At the r2SCAN+D4 level, Lu2CI2 in P-3m1 shows an E_form of -1.2 eV atom⁻¹.
At the r2SCAN level, HfPdAu2 in Pmmn shows an E_form of -0.7 eV atom⁻¹.
In the lab, TiB2 (P6/mmm) shows a formation enthalpy of -323.84 kJ/mol (AlB2 type, 298 K). According to r2SCAN, AlB2-type TiB2 in P6/mmm has an E_form of -1.1 eV atom⁻¹.
According to r2SCAN, Pd2CdZn in P4/mmm has an E_form of -0.5 eV atom⁻¹.
At the r2SCAN level, ZnGaAl in Cmcm shows an E_form of 0.1 eV atom⁻¹.
According to r2SCAN, BaNiSi3 in I4mm has an E_form of -0.4 eV atom⁻¹.
Experiment gives Cs2S (Pnma) a formation enthalpy of -87 kcal/mol (298 K). According to r2SCAN+rVV10, anticotunnite Cs2S has an E_form of -1.3 eV atom⁻¹.
According to r2SCAN, Cd(SeCN)2 in C2/m has an E_form of 0.2 eV atom⁻¹.
According to r2SCAN, YAcSe2 in R3m has an E_form of -2.0 eV atom⁻¹.
According to r2SCAN, Ta2AuC in P63/mmc has an E_form of -0.5 eV atom⁻¹.
At the r2SCAN+rVV10 level, Cs2GeSbAs in Ima2 shows an E_form of -0.5 eV atom⁻¹.
At the r2SCAN+rVV10 level, BaNi2Sb2 in I4/mmm shows an E_form of -0.6 eV atom⁻¹.
Experiment gives BiSCl (Pnma) a formation enthalpy of -207.5 kJ/mol (powder, 298 K, decomposition pressure measurements). At the r2SCAN+rVV10 level, BiSCl in Pnma shows an E_form of -0.8 eV atom⁻¹.
When CrO3 (Ama2) is measured, the formation enthalpy is -595 kJ/mol, or -1.54 eV/atom (298 K). At the r2SCAN level, CrO3 in Ama2 shows an E_form of -1.6 eV atom⁻¹.
When WN (phase not stated) is measured, the formation enthalpy is -24 kJ/mol. According to r2SCAN, WN in Pm-3m has an E_form of -0.5 eV atom⁻¹.
According to HSE06+D3, TlHS in P21 has an E_form of -0.3 eV atom⁻¹.
At the HSE06+D3 level, GaTeCl in Pnnm shows an E_form of -0.8 eV atom⁻¹.
According to r2SCAN+rVV10, ScIrGe in Pnma has an E_form of -1.0 eV atom⁻¹.
According to r2SCAN, Y2Cu2Cd in P4/mbm has an E_form of -0.3 eV atom⁻¹.
According to r2SCAN, barium monoferrite (BaFe2S4) has an E_form of -1.2 eV atom⁻¹.
At the HSE06 level, LiCu3O2 in Ibam shows an E_form of -0.9 eV atom⁻¹.
At the r2SCAN+rVV10 level, KBa2AgO4 in I4/mmm shows an E_form of -1.9 eV atom⁻¹.
According to r2SCAN, InZrS2 in P-3m1 has an E_form of -1.3 eV atom⁻¹.
At the r2SCAN+rVV10 level, InTaOF4 in C2 shows an E_form of -3.0 eV atom⁻¹.